Computed values

With DFT (PBEsol), we obtain for half-Heusler LuNiSb a Poisson's ratio (Hill) of 0.240, a vL (polycrystal) of 4.450 km s⁻¹, a polycrystalline transverse sound velocity of 2.603 km s⁻¹ and a Debye temperature ΘD from the average sound velocity of 318.2 K. When it is measured, the longitudinal speed of sound is 4.5 km/s (polycrystal, 295 K, ultrasonic pulse measurement) and the transverse speed of sound is 2.585 km/s (polycrystal, 295 K, ultrasonic pulse measurement).
With DFT (PBEsol), we obtain for CsCl-type cesium bromide in Pm-3m, No. 221 a Poisson's ratio (Hill) of 0.250, a vL (polycrystal) of 2.490 km s⁻¹, a polycrystalline transverse sound velocity of 1.437 km s⁻¹ and a Debye temperature ΘD from the average sound velocity of 140.9 K. Experiment gives CsBr (Pm-3m) a Poisson's ratio of 0.266 (polycrystal, 293 K, Hill average computed from single-crystal elastic constants), a longitudinal speed of sound of 2.491 km/s (CsCl type, single crystal, 286 K, Hill average of single-crystal constants, ultrasonic pulse), a transverse speed of sound of 1.413 km/s (CsCl type, single crystal, 286 K, Hill average of single-crystal constants, ultrasonic pulse) and a Debye temperature of 136 K (from elastic constants).
With DFT (PBEsol), we obtain for half-Heusler TiCoAs in F-43m, No. 216 a Poisson's ratio (Hill) of 0.272, a vL (polycrystal) of 6.609 km s⁻¹, a polycrystalline transverse sound velocity of 3.699 km s⁻¹ and a Debye temperature ΘD from the average sound velocity of 506.8 K.
With DFT (PBEsol), we obtain for cubic antiperovskite Sr3NSb a Poisson's ratio (Hill) of 0.179, a vL (polycrystal) of 4.635 km s⁻¹, a polycrystalline transverse sound velocity of 2.899 km s⁻¹ and a Debye temperature ΘD from the average sound velocity of 316.9 K.